Compound	Symmetry	System	measured	Method	Atomic volume [Å³/atom]
Mo2Si (molybdenum silicide)	P-3m1, no. 164	-	-	HSE	14
LuAuGe (lutetium gold germanide)	P6_3mc, no. 186	+1% [1-100] uniaxial strain	unstrained LuAuGe (P63mc): volume 19.68 Å³/atom (diffraction)	r²SCAN	20
AgAlSe2 (silver aluminum selenide)	P3m1, no. 156	+1.5% [1-100] uniaxial strain	unstrained AgAlSe2 (I-42d): volume 23.83 Å³/atom (diffraction)	r²SCAN	22
TaIn2F8 (tantalum indium fluoride)	C2/m, no. 12	-	-	r²SCAN+rVV10	16
Pb5C2Ge2Sn	R3m, no. 160	-	-	vdW-DF3-opt1	25
Cs2AuCuSe2 (cesium gold copper selenide)	C2/m, no. 12	-	-	LDA	35
CaPb4Se5	I4/m	-	-	GGA-PBEsol	28
SrHgO2 (strontium mercury oxide)	P6_3/mmc, no. 194	-	SrHgO2 (P3221): volume 20.14 Å³/atom (diffraction)	GGA-PBEsol	20
YTiSi (yttrium titanium silicide)	P4/nmm, no. 129	-	-	PET-OMat-S (machine-learned potential)	21
Na2PtI2Br4	P-1, no. 2	-	-	rVV10	30
SrPd2P4	I4/mmm	-	-	GGA-PBEsol	19
Ca-Au-Zn-Sn compound CaAuZn2Sn	Fmm2, no. 42	-	-	GGA-PBEsol	21
Sr-Pd-Ag compound Sr2PdAg	P4/mmm, no. 123	-	-	HSE	29
NiB4	R-3m	+1% biaxial strain in the (0001) plane	-	r²SCAN	7
Zn4SiGeO8	F-43m, no. 216	-	-	PET-MAD-S 1.6 (machine-learned potential)	10
RbAg2YCl6 (rubidium silver yttrium chloride)	R-3, no. 148	-	-	SevenNet-l3i5 (machine-learned potential)	33